Crystal  Symmetry  System  Method  Remark  Result  lab value
MgGeTe2  P4/mmm  -  SCAN+rVV10  -  formation energy from the elements -0.49 eV per atom  -
C10H7I2NO3S  P-1  -  HSE06+D3  -  calculated bandgap 3.39 eV  -
tetragonal Li₂BeSnSe₄  I-4, no. 82  -  SG4  -  volume per atom 22.6 Å³/atom  -
orthorhombic AgMnTiSe₄  Imma, no. 74  -  r2SCAN  -  net spin moment 0.00 μB per atom  -
full-Heusler ZrCo₂Ga  Fm-3m, no. 225  (001) in-plane biaxial strain of +2%  PBEsol  -  D_calc 8.514 g/cm^3; average distance from each atom to its closest neighbor 2.605 angstrom; shortest Co–neighbor distance in the first coordination shell 2.605 angstrom; longest Co bond length in the first coordination shell 2.605 angstrom; strain along the (001) plane normal -2.089 %  -
D019 WIr₃  -  (11-20) in-plane biaxial strain of +1.6%  mBEEF  -  average DOS within approximately ±0.2 eV of the Fermi level 0.537 states/eV per atom  -
trigonal Ga₂B₂As₃Sb  P3m1, no. 156  (10-10) in-plane biaxial strain of +1%  LDA  -  average DOS within approximately ±0.2 eV of the Fermi level 0.185 states/eV per atom  -
HfSn3S8  P3m1  -  r2SCAN  -  conduction-band effective mass 0.50 m0  -
SrSnS3  Cmcm  -  PET-MAD-S 1.6 (machine-learned potential)  without LO-TO splitting  highest phonon wavenumber at q = 0 (without LO–TO splitting) 344 cm^-1  -
tetragonal LiAlS₂ (lithium aluminum disulfide)  I-42d, no. 122  -  revM06  -  calculated bandgap 5.94 eV  -
tetragonal MnCo₂Ni  P4/mmm, no. 123  -  r2SCAN+rVV10  not the ground state; doubtful  formation energy from the elements 0.32 eV per atom  -
monoclinic SbO₂IF₈  P2₁/c, no. 14  pressure: 6 GPa  PET-MAD-S 1.6+D3(BJ) (machine-learned potential)  -  volume per atom 11.4 Å³/atom  SbO2IF8 (P21/c) at ambient pressure: volume = 14.60 Å³/atom (diffraction)
Ta2VWC3  Cm  -  PBEsol  -  reflectance R at λ = 589 nm 53.23 %; index of refraction at 589 nm 3.685; index of refraction at 193 nm 2.104  -
tetragonal LaBiAl₂O₆  P4/mmm, no. 123  -  G0W0+BSE  -  refractive index at 589 nm including excitonic effects 2.433  -
orthorhombic Rh₃Cu₂Ag₂  Amm2, no. 38  -  r2SCAN  -  net spin moment 0.06 μB per atom  -
orthorhombic Ru₆In₅Sn  Cmmm, no. 65  -  AM05  doubtful: it includes the strain energy of another functional's geometry  formation energy from the elements 0.07 eV per atom  -
orthorhombic MgHg₂S₂Se  Cmc2₁, no. 36  -  SOGGA11  -  conduction-band effective mass 0.18 m0  -
monoclinic NbWMoSe₆  Cm, no. 8  -  GFN1-xTB (tight binding)  -  average DOS within approximately ±0.2 eV of the Fermi level 0.694 states/eV per atom  -
SnS2  -  sheet, +2% biaxial strain in its plane  HSE06@PBE  -  valence band maximum below the vacuum level 7.50 eV  -
rhombohedral ZrSiO₄ (zirconium silicate)  R-3m, no. 166  -  r2SCANh  -  calculated bandgap 2.73 eV  ZrSiO4 (I41/amd): band gap = 7.1 eV (estimate from synchrotron-excited luminescence spectra)
cubic Ca₂C  Fm-3m, no. 225  -  HSE06  -  volume per atom 20.6 Å³/atom  -
InAlSe3  Cmc21  +1.5% biaxial strain in the (010) plane  HSE06+D3  -  calculated bandgap 1.91 eV  -
Ga2Al2Se3S  P3m1  at 3 GPa  r2SCAN+D3(BJ)  -  lattice parameter a 3.647 angstrom; c-axis lattice parameter 30.75 angstrom; D_calc 4.335 g/cm^3; average distance from each atom to its closest neighbor 2.392 angstrom; shortest Se–neighbor distance in the first coordination shell 2.404 angstrom; longest Se bond length in the first coordination shell 2.421 angstrom  -
TiPd2Ag4  C2/m  -  PBEsol  -  formation energy from the elements -0.18 eV per atom  -
Y4SnGeSe2  P2/m  -  AM05  -  calculated bandgap 0.00 eV  -
rhombohedral SnSi₈C  R3m, no. 160  under uniaxial strain of -2.4% in the [11-20] direction  r2SCAN  -  lattice parameter a 3.786 angstrom; c-axis lattice parameter 47.15 angstrom; D_calc 3.077 g/cm^3; average distance from each atom to its closest neighbor 2.238 angstrom; shortest Sn–neighbor distance in the first coordination shell 2.476 angstrom; longest Sn bond length in the first coordination shell 2.578 angstrom  -
tetragonal Ti₇Ni  I4/mmm, no. 139  -  MACE-MPA-0 (machine-learned potential)  -  volume per atom 16.0 Å³/atom  -
hexagonal MgSc₂SiO₆  P-6m2, no. 187  -  r2SCAN  -  volume per atom 10.7 Å³/atom  -
tetragonal BaCaMnCoO₅  I4/mmm, no. 139  under uniaxial strain of -1% in the [001] direction  MACE-MPA-0 (machine-learned potential)  -  volume per atom 13.1 Å³/atom  -
hexagonal TiMo₂TaS₈  P-6m2, no. 187  under uniaxial strain of -0.8% in the [1-100] direction  GFN1-xTB (tight binding)  doubtful: it relaxed to a cell whose proportions differ from the given one's by over 8%  volume per atom 17.4 Å³/atom  -
orthorhombic Cu₃AgTiTe₄  I222, no. 23  -2.4% biaxial (001) strain at constant perpendicular cell length  PBEsol  doubtful  direction-averaged hole mass mh (harmonic mean) 0.786 m0  -
orthorhombic Mg₂GeO₄ (magnesium orthogermanate)  Imma, no. 74  -  HSE06  -  calculated lowest direct bandgap 4.979 eV  Mg2GeO4 (spinel, Fd-3m): optical gap = 5.1 eV (film, spectroscopic ellipsometry)